DFT results

At the PBE0@PBE level, ZnTe (space group F-43m, cubic) shows a theoretical energy gap of 2.9 eV. In the lab, ZnTe (F-43m) shows a band gap of 2.26 eV (cubic, 300 K).
At the PBE0 level, zinc-blende BP (space group F-43m, cubic) (ε = +2.4% along [111], all other strain components zero) shows a theoretical energy gap of 2.8 eV. Experiment gives unstrained BP (F-43m) a band gap of 2.2 eV (powder, optical spectroscopy).
According to PBE0@PBE, Na4MgZn3As4 (space group I-42m, tetragonal) has a theoretical energy gap of 1.8 eV.
At the DFT-LDA level, rock-salt CaO (space group Fm-3m) shows a theoretical energy gap of 3.5 eV. Experiment gives it a band gap of 7.0 eV.
At the GGA-PBE level, TaVW2 (space group P4/mmm) (on the lattice of TaNbW2) shows a theoretical energy gap of 0.0 eV.
According to HSE06+D3(BJ), ZnCdTe2 (space group P-4m2, tetragonal) has a theoretical energy gap of 1.8 eV.
At the HSE06 hybrid DFT level, Pb2CdS3 (space group P-3m1, trigonal) shows a theoretical energy gap of 1.2 eV.
According to GGA-PBEsol, MgZnO2 (space group P-6m2, hexagonal) ((0001) plane strained biaxially by +2%) has a theoretical energy gap of 1.0 eV. In the lab, Mg0.5Zn0.5O (alloy) shows a band gap of 4.5 eV (film).
At the HSE06@PBE level, hexagonal La2O3 (under 2 GPa) shows a theoretical energy gap of 5.7 eV. Measurements on La2O3 (hexagonal, P-3m1) at ambient pressure find a band gap of 5.8 eV.
According to LDA (VWN), MoRu3 (space group P-6m2, hexagonal) has a theoretical energy gap of 0.0 eV.
According to r2SCAN meta-GGA, hexagonal ZnS ((11-20) plane strained biaxially by -3%) has a theoretical energy gap of 3.0 eV. Experiment gives unstrained ZnS (2H, P63mc) a band gap of 3.91 eV (2 K, gap at Gamma).
According to GGA-PBEsol, cubic ReO3 (space group Pm-3m) has a theoretical energy gap of 0.0 eV. Experiment gives it a band gap of 0 eV (a metal, no gap).
At the GGA-PBEsol level, SrGaGeH (space group P3m1, trigonal) shows a theoretical energy gap of 0.4 eV.
According to HSE03, zinc-blende GaAs (space group F-43m) has a theoretical energy gap of 1.2 eV. In experiments on it, the band gap is 1.42 eV (sphalerite, 298 K).
According to HSE06 hybrid DFT, 3C-SiC (space group F-43m) (+4.5% uniaxial strain along [111]) has a theoretical energy gap of 2.1 eV. Experimentally, unstrained SiC (3C, F-43m) has a band gap of 2.23 eV (300 K).
According to DFT-LDA, NaCl-type SrS has a theoretical energy gap of 2.2 eV. Experimentally, SrS (Fm-3m) has a band gap of 4.1 eV.
At the HSE06 hybrid DFT level, NiSi3P4 (space group I-42m, tetragonal) shows a theoretical energy gap of 0.9 eV.
At the AM05 level, delta-TiH2 (space group Fm-3m) shows a theoretical energy gap of 0.0 eV. Measurements on it find a band gap of 0 eV (metallic, no gap).
At the GW (G0W0 from PBE) level, InAlSb2 (space group P3m1, trigonal) shows a theoretical energy gap of 1.1 eV.
According to HSE06 hybrid DFT, antifluorite Rb2Te (ε = -3% along [001], all other strain components zero) has a theoretical energy gap of 2.6 eV. In the lab, unstrained Rb2Te (phase not stated) shows a band gap of 3.3 eV.
At the DFT-LDA level, antifluorite Li2Se (space group Fm-3m, cubic) ((001) plane strained biaxially by +1.5%) shows a theoretical energy gap of 2.7 eV.
According to GGA-PBEsol, ScInN2 (space group R-3m) (+1.8% shear strain between [0001] and [1-100]) has a theoretical energy gap of 1.8 eV.
At the revTPSS level, WRuN (space group P4/nmm, tetragonal) (lattice parameters set to TaRuN values) shows a theoretical energy gap of 0.0 eV.
At the HSE06@PBE level, cubic CdTe shows a theoretical energy gap of 1.5 eV. Measurements on it find a band gap of 1.5 eV (bulk).
According to DFT-LDA, HfZrSi2O8 (space group I-4m2, tetragonal) has a theoretical energy gap of 4.9 eV.
At the HSE06 hybrid DFT level, HfSiSe (space group P4/nmm, tetragonal) (lattice parameters set to HfSiS values) shows a theoretical energy gap of 0.0 eV.
At the HSE06 hybrid DFT level, InAlP2 (space group P-4m2, tetragonal) (-1.6% [110] uniaxial strain) shows a theoretical energy gap of 2.1 eV. In experiments on In0.5Al0.5P (zincblende random alloy, F-43m), the smallest direct gap is 2.6 eV (film, low-temperature optical absorption).
According to HSE03, rosiaite (PbSb2O6) has a theoretical energy gap of 2.9 eV. As measured, it has an optical gap of 3.54 eV (taking the edge as indirect, at an unstated temperature, by diffuse reflectance, on a powder).
According to DFT-LDA, rock-salt BaSe (under 1.5 GPa) has a theoretical energy gap of 1.6 eV. In the lab, BaSe (NaCl structure, Fm-3m) at ambient pressure shows a band gap of 3.42 eV (2 K, indirect, X-Gamma).
According to GGA-PBE, W2Al3 (space group I4/mmm) has a theoretical energy gap of 0.0 eV.
At the PW91 level, Cr3Si-type V3Au shows a theoretical energy gap of 0.0 eV. When V3Au (Pm-3n) is measured, the band gap is 0 eV (A15, a metal, no gap).
According to PBE+D3(BJ), hexagonal CdS ((0001) plane strained biaxially by +1.5%) has a theoretical energy gap of 1.3 eV. In the lab, unstrained CdS (wurtzite, P63mc) shows a band gap of 2.42 eV (at Γ).